First-principles data

Q: What does hybrid DFT (HSE06) give for a vanadium-on-chromium substitution in K2MgH4Cr2O10 in #2 (on 1 of 6 sublattice sites)?
A: The computed widest gap near the Fermi level is 2.330 eV, the computed gap between filled and empty levels is 2.139 eV, the net spin moment of the cell is 1 μB and the largest spin moment on one atom is 0.719 μB.

Task: estimate the DFT (LDA) result for TiNbZn4 in #216.
Answer: density of states within about 0.4 eV of the Fermi level 0.987 states/eV per atom

Q: What does PET-OMAD-S (machine-learned potential) give for the LiSrBi(100) surface in #129 (slab thickness = 9.6 Å)?
A: The surface energy is 0.68 J/m2.

Task: estimate the r2SCAN+rVV10 result for Nb2V3Fe in #194.
Answer: density of states within about 0.4 eV of the Fermi level 0.936 states/eV per atom

Q: What does r2SCAN+SOC give for Ca6AlFeO2 in #225 (remark: doubtful)?
A: The net moment is 0.40 μB/atom.

Q: What does optB88-vdW give for Zr3TiTa2Ge4 in #38?
A: The density of states within about 0.4 eV of the Fermi level is 0.533 states/eV per atom and the energy of mixing from Ti2TaGe2 and Zr2TaGe2 in the P4/mbm structure is 13.79 meV/atom.

Q: What does DFT-PBEsol give for Ba4MgSn in #123?
A: The volume is 45.0 Å³/atom.

Q: What does SCAN+rVV10 give for the AlBP2(100) surface in #31 (slab thickness = 12.1 Å) (remark: doubtful: it includes the strain energy of another functional's geometry)?
A: The surface energy is 0.71 J/m2.

Q: What does r2SCAN+SOC give for the (010) surface of Ca6Pd5Ag in Cmmm (7.4 Å film) (remark: doubtful)?
A: The density of states within about 0.2 eV of the Fermi level is 0.311 states/eV per atom.

Q: What does DD-r2SCANH give for a neutral iodine vacancy defect (Vac_I) (2-fold site) in AlBrI2 in #8 (36 atoms per supercell)?
A: The computed widest gap near the Fermi level is 2.126 eV, the computed gap between filled and empty levels is 0.663 eV, the net spin moment of the cell is 1 μB and the largest spin moment on one atom is 0.125 μB.

Task: estimate the r2SCAN+D3(BJ)-ATM result for Ca substituting for Sc (site 2 of 2) in ScInN2 in P3m1 (1 in 8).
Answer: net spin moment of the cell 1 μB and largest spin moment on one atom 0.214 μB

Q: What does rVV10 give for a bismuth-on-molybdenum substitution (Bi_Mo) in WMoS2Te2 in #11 (on 1 of 4 sublattice sites)?
A: The density of states within about 0.4 eV of the Fermi level is 0.426 states/eV per atom.

Q: What does r2SCAN+SOC give for Mo3IrPt2 in #10?
A: The density of states within about 0.4 eV of the Fermi level is 0.566 states/eV per atom.

Task: estimate the HISS result for the (001) surface of Ge4Si in I41/amd (14.0 Å film, hydrogen-capped).
Answer: computed smallest direct gap 1.834 eV
In experiments on Si0.2Ge0.8 (hexagonal (lonsdaleite, 2H) random alloy, P63/mmc), the band gap is 0.57 eV (nanostructure, 4 K, photoluminescence).

Q: What does HISS give for Cu substituting for Ag in AgBiF5 in C2/c (1 in 4)?
A: The net spin moment of the cell is 0.000 μB and the largest spin moment on one atom is 0.842 μB.

Task: estimate the DFT (r2SCAN) result for a neutral carbon vacancy defect (Vac_C) in Zr2PbC in #194 (32 atoms per supercell).
Answer: mean outward shift of the defect site's first shell of neighbours 0.074 Å and largest shift of a host atom 0.075 Å

Task: estimate the DFT (LDA) result for the defect wurtzite HC2N3(110) surface (slab thickness = 11.6 Å).
Answer: computed smallest direct gap 3.432 eV

Q: What does r2SCAN+rVV10 give for a cadmium-on-germanium substitution (Cd_Ge) in orthorhombic GeSe (on 1 of 16 sublattice sites)?
A: The computed widest gap near the Fermi level is 0.941 eV and the computed gap between filled and empty levels is 0.941 eV.
As measured, undoped GeSe (orthorhombic, Pnma) has a band gap of 1.16 eV.

Q: What does hybrid DFT (HSE06) give for the ordered Ta0.5Nb0.5W(110) surface in #123 (slab thickness = 11.3 Å) (remark: doubtful: it includes the strain energy of another functional's geometry)?
A: The surface energy is 3.12 J/m2.

Task: estimate the PET-OMAD-S (machine-learned potential) result for Ta4Re3Ir in #47.
Answer: energy of formation -0.39 eV/atom

Q: What does DFT (LDA) give for a nitrogen-on-carbon substitution (N_C) in HfZrC in #156 (on 1 of 9 sublattice sites) (remark: doubtful: it includes the strain energy of another functional's geometry)?
A: The substitution energy is -2.57 eV.

Q: What does rVV10 give for SnPt2O6 in C2/m (remark: doubtful)?
A: The mean electron mass is 0.95 m_e.

Task: estimate the DFT (r2SCAN) result for a gold-on-nickel substitution (Au_Ni) in NiGa5 in #140 (on 1 of 4 sublattice sites).
Answer: lattice constant a 6.339 Å, lattice constant c 9.760 Å, mean distance from the doped site to its 10 nearest neighbours 2.709 Å and change in volume per atom 3.883 %

Task: estimate the DFT-PBEsol result for a (001)-oriented film of Pd2Te (approx. thickness 12 Å, Ag instead of the outermost Pd).
Answer: density of states within about 0.2 eV of the Fermi level 0.507 states/eV per atom

Task: estimate the HSEsol result for Ta2MoPt in #123.
Answer: computed band gap 0.00 eV

Q: What does DFT (r2SCAN) give for Bi8O8TeS3 in #12?
A: The density is 9.014 g/cm³, the mean distance to the nearest neighbour is 2.445 Å, the lattice constant a is 7.848 Å, the lattice constant b is 7.771 Å, the lattice constant c is 12.24 Å and the β of the conventional cell is 92.83 °.

Task: estimate the HSE12 result for a (001)-oriented film of TiCo (approx. thickness 8 Å, Ir instead of the outermost Co).
Answer: density of states within about 0.2 eV of the Fermi level 0.320 states/eV per atom

Task: estimate the PET-OMat-S (machine-learned potential) result for a neutral copper vacancy defect (Vac_Cu) (7-fold site) in Ca3Cu7Zn2 in #12 (36-atom simulation cell, with respect to the elemental phases).
Answer: defect formation energy 0.83 eV

Q: What does DFT (r2SCAN) give for Zr4O in #221?
A: The lattice constant a is 4.550 Å.

Q: What does hybrid DFT (HSE06) give for a neutral cadmium vacancy defect (Vac_Cd) (site 3 of 3) in Cd3ZnSe2Te2 in #25 (32 atoms per supercell)?
A: The mean outward shift of the defect site's first shell of neighbours is -0.383 Å and the largest shift of a host atom is 0.804 Å.

Task: estimate the DFT-PBEsol result for the Ir2CoGe4(001) surface in #12 (slab thickness = 11.1 Å).
Answer: work function 4.79 eV

Task: estimate the TM result for Ca4Ag4BiSb3 in #6 (remark: doubtful: it includes the strain energy of another functional's geometry).
Answer: energy of mixing from CaAgSb and CaAgBi in the Pnma structure 1.892 meV/atom